First-principles data

AuNaO2 [Cmcm, orthorhombic] was studied in PET-OMat-S (machine-learned potential), where its volume equals 16.0 Å³ per atom.
AuMn3N [P-4m2, tetragonal] (+3% biaxial strain in the (110) plane) was studied in DFT (PBEsol), where its volume equals 12.1 Å³ per atom.
Au5ZnP [P4/mmm, tetragonal] was studied in OFR2, where its volume equals 17.2 Å³ per atom.
In2AuCuPd6 [P-1, triclinic] (+0.8% biaxial strain in the (001) plane) was studied in DFT (PBEsol), where its volume equals 15.6 Å³ per atom.
Rb2TeO2F4 [I4/m, tetragonal] (-1.5% uniaxial strain along [100]) was studied in r2SCAN meta-GGA, where its volume equals 18.8 Å³ per atom.
Co2AgNi5 [P2] (-0.75% biaxial strain in the (001) plane) was studied in r2SCAN meta-GGA, where its volume equals 11.3 Å³ per atom.
Zr2Ta2NbCo [C2/m] (+1% uniaxial strain along [001]) was studied in DFT (PBEsol), where its volume equals 18.2 Å³ per atom.
Within r2SCAN meta-GGA, tetragonal Nb5Ge3 (+1% biaxial strain in the (100) plane) is found to have a volume of 17.0 Å³ per atom.
Within MACE-MPA-0 (machine-learned potential), GeSi5 [C222, orthorhombic] is found to have a volume of 20.9 Å³ per atom.
Within DFT (PBEsol), 9R-BaRuO3 [R-3m] (-0.75% uniaxial strain along [1-100]) is found to have a volume of 13.4 Å³ per atom. When unstrained BaRuO3 (R-3m) is measured, the volume is 13.78 Å³/atom (diffraction).
Within DFT (PBEsol), Sb2Te3 [R-3c, rhombohedral] is found to have a volume of 34.9 Å³ per atom. Measurements on Sb2Te3 (R-3m) find a volume of 31.97 Å³/atom (302 K, diffraction).
Cd3Zn3S5Se [P1, triclinic] was studied in r2SCAN meta-GGA, where its volume equals 22.9 Å³ per atom.
Within PET-OMat-S (machine-learned potential), AlNaSi [P4/nmm, tetragonal] is found to have a volume of 21.0 Å³ per atom. In experiments on AlNaSi (P4/nmm), the volume is 21.03 Å³/atom (diffraction).
Ag2Ni3Co5 [Amm2, orthorhombic] was studied in SevenNet-l3i5 (machine-learned potential), where its volume equals 12.4 Å³ per atom.
Within GFN1-xTB (tight binding), NbWS4 [R3m] (remark: doubtful: it relaxed to a cell whose proportions differ from the given one's by over 8%) is found to have a volume of 16.6 Å³ per atom.
Within r2SCAN meta-GGA, IrNiCu3Al5 [Cm] is found to have a volume of 13.7 Å³ per atom.